Computed values

ScGa2AlO6 (R3) was studied in GGA-PBE (remark: without LO-TO splitting), where its highest zone-center phonon frequency equals 656 cm⁻¹.
Within r²SCAN+rVV10, CdPbSe2 (P4mm) (under 2 GPa pressure) is found to have a density of states within about 0.2 eV of the Fermi level of 0.124 states/eV per atom.
AlB2-type HfB2 (P6/mmm) was studied in r²SCAN, where its density equals 11.23 g/cm³, its mean distance to the nearest neighbour equals 2.043 Å, its lattice constant a equals 3.133 Å, its lattice constant c equals 3.478 Å and its mean distance from the Hf site to its 12 nearest neighbours equals 2.509 Å. Measurements on it find a density of 11.01 g/cm³ and a = 3.142, c = 3.474 Å (C32, Hf-rich).
Within WC, disilicon dinitride oxide (Si2N2O) (Cmc21) (remark: doubtful: it includes the strain energy of another functional's geometry) is found to have a formation energy of -1.67 eV per atom. In the lab, it shows a formation enthalpy of -888 kJ/mol, or -1.84 eV/atom (powder, 298.15 K, Knudsen-cell mass spectrometry).
TaNbVN3 (Pm) (+2.4% (100) biaxial strain) was studied in r²SCAN, where its theoretical band gap equals 0.00 eV.
RhCo (R-3m) was studied in MACE-MPA-0 (machine-learned potential), where its volume equals 13.0 Å³ per atom.
Within GGA-PBE, CdGeNSb (P3m1) is found to have a theoretical band gap of 0.00 eV.
Within HSE06@PBE, InGaAlN3 (P3m1) (+1.5% (11-20) biaxial strain) is found to have a theoretical band gap of 2.16 eV.
Within GGA-PBEsol, VCuI2F (P2/m) is found to have a mean distance from the I site to its 4 nearest neighbours of 2.749 Å.
Within GGA-PBE, ZrCo2H4 (I41/a) (same cell size and shape as ZrV2H4) is found to have a net magnetic moment of 0.37 μB per atom.
Within r²SCAN, HfZr3N4 (Cmmm) is found to have a volume of 11.9 Å³ per atom.
InGa3N4 (Pm) (+2% uniaxial strain along [010]) was studied in GW (G0W0 from PBE), where its theoretical smallest direct gap equals 1.491 eV. Measurements on InGa3N4 (alloy, P63mc) find a band gap of 2.55 eV (film, 105 nm, 295 K, optical transmission).
spinel trinickel tetrasulfide (-2.4% biaxial strain in (001), no Poisson relaxation) was studied in WC, where its density of states within about 0.4 eV of the Fermi level equals 0.540 states/eV per atom.
tantalum(IV) iodide (TaI4) (P4/mcc) was studied in GGA-PBEsol, where its density equals 5.195 g/cm³, its mean distance to the nearest neighbour equals 2.913 Å, its lattice constant a equals 8.259 Å, its lattice constant c equals 6.453 Å and its mean distance from the I site to its 5 nearest neighbours equals 3.281 Å.
Within PET-OMat-S (machine-learned potential), vacancy-ordered double perovskite dicesium tin hexaiodide (+2% [111] uniaxial strain, lateral dimensions fixed) is found to have an energy relative to the unstrained cell of 0.532 meV/atom and a uniaxial stress, positive in tension of 0.198 GPa.
Within LDA, GeSi2 (P3m1) (uniaxial strain ∥ [0001]: -1%) is found to have a hole mass (harmonic mean over directions) of 0.196 m_e, an energy relative to the unstrained cell of 1.142 meV/atom and a uniaxial stress, positive in tension of -1.812 GPa.
Ti2ZnSn (Pmmm) was studied in GGA-PBE, where its volume equals 17.6 Å³ per atom.
lithium zirconium nitride (Li2ZrN2) (P-3m1) (uniaxial strain ∥ [11-20]: +3%) was studied in GGA-PBEsol, where its lattice constant a equals 3.274 Å, its lattice constant c equals 5.386 Å, its density equals 4.349 g/cm³, its mean distance to the nearest neighbour equals 2.093 Å, its shortest distance from Li to its first shell of neighbours equals 2.060 Å and its longest distance from Li to its first shell of neighbours equals 2.287 Å. When unstrained Li2ZrN2 (P-3m1) is measured, a = 3.282, c = 5.46 Å.
rock salt rubidium chloride was studied in GGA-PBE (remark: without LO-TO splitting), where its highest zone-center phonon frequency equals 102 cm⁻¹. In the lab, RbCl (Fm-3m) shows a highest zone-centre phonon of 118 cm⁻¹ (film, far-infrared transmission).
Sn2Si4CGe5 (P3m1) was studied in PET-OMat-S (machine-learned potential), where its formation energy equals 0.30 eV per atom.
Mg3ZnO4 (Pm-3m) (+1.6% (001) biaxial strain) was studied in HSE06@PBE, where its theoretical band gap equals 3.81 eV.
Within LDA, B11 ZrAg (-1.5% (100) biaxial strain) is found to have a volume of 18.7 Å³ per atom. In the lab, unstrained ZrAg (P4/nmm) shows a volume of 19.85 Å³/atom (diffraction).
InVCSn (P3m1) was studied in revPBE, where its theoretical band gap equals 0.00 eV.
Within PBE+U, Ba2MnNbO6 (I4/mmm) is found to have a volume of 13.9 Å³ per atom.